First-principles data

## FeRh2Ge (Fm-3m, No. 225)
EV93 results
DOS within ~0.2 eV of E_F: 1.133 states/eV per atom
average electron speed at the Fermi level: 2.075 10⁵ m/s
spin polarization near E_F: -67.67 %
maximum atom-resolved spin moment: 3.071 Bohr magnetons

## Sb4Te3 (R-3m, No. 166), -1.5% [11-20] uniaxial strain
DFT (r2SCAN) results
V/N: 33.3 Å³ per atom

## tetragonal CaTiO3, +1.5% [110] uniaxial strain
r2SCAN+D3(BJ) results
V/N: 11.2 Å³ per atom
measured: unstrained CaTiO3 (I4/mcm): volume 11.76 Å³/atom (298 K, diffraction)

## ZrNi2Si2 (I4/mmm, No. 139), [100], [001] shear strain component = +2.25%
DFT-PBEsol results
DOS within ~0.2 eV of E_F: 0.580 states/eV per atom
E_strain: 2.194 meV/atom
shear stress: 2.303 GPa

## Mo3S2Se4 (Cm), +1.5% biaxial strain in the (001) plane
rev-vdW-DF2 results
computed bandgap: 0.85 eV

## La5AgS8 (I-4, No. 82), +1.6% equibiaxial strain in (100)
DFT (r2SCAN) results
conduction-band effective mass: 0.86 m_e

## SrCaFeN2 (C2/m, No. 12), uniaxial ε_[100] = -2.25%, ε_⊥ = 0
AK13 results
magnetic moment per atom: 0.00 μ_B/atom

## ε-MoO3
vdW-DF-C09 results
remark: doubtful
hole effective mass m_h* harmonically averaged over directions: 1.622 m_e

## WMo3S4Se2Te2 (P3m1), P3m1 order with 8% unlike pairs
HSE06+D3(BJ) results
remark: doubtful: it includes the strain energy of another functional's geometry
energy difference ΔE with respect to the P3m1 arrangement having 0% dissimilar-atom pairs: -0.438 meV/atom

## Fe4Co3PtB4 (Amm2, No. 38)
PET-OMat-S (machine-learned potential) results
V/N: 9.4 Å³ per atom

## CdSn4S5 (I4/mmm, No. 139)
v2-sregTM results
remark: doubtful: the gap is so narrow that the bands may be crossed or inverted
computed minimum direct band gap: 0.683 eV

## Pb4CdS2Te3 (Cm, No. 8), at a pressure of 4 GPa
DFT (r2SCAN) results
lattice parameter a: 14.21 Å
cell parameter along the b axis: 4.299 Å
lattice constant c: 10.53 Å
ρ_calc: 8.229 g/cm3
average nearest-neighbor distance ⟨d_NN⟩: 2.931 Å
shortest bond length from Te to its first coordination sphere: 3.015 Å

## Ag5PdAl (P1, No. 1), at a pressure of 12 GPa
MACE-MPA-0 (machine-learned potential) results
V/N: 15.5 Å³ per atom

## GeRhF6 (R-3, No. 148)
DFT (r2SCAN) results
V/N: 12.2 Å³ per atom

## CuInTe2 (Pmn21, No. 31), +1.5% equibiaxial strain in (001)
HISS results
computed bandgap: 0.75 eV
measured: unstrained CuInTe2 (chalcopyrite, I-42d): band gap 0.95 eV (298 K)

## Ni2Co7 (Immm, No. 71), -1% equibiaxial strain in (100)
DFT-PBEsol results
lattice parameter a: 2.462 Å
cell parameter along the b axis: 3.437 Å
lattice constant c: 21.84 Å
ρ_calc: 9.523 g/cm3
average nearest-neighbor distance ⟨d_NN⟩: 2.419 Å
shortest bond length from Co to its first coordination sphere: 2.415 Å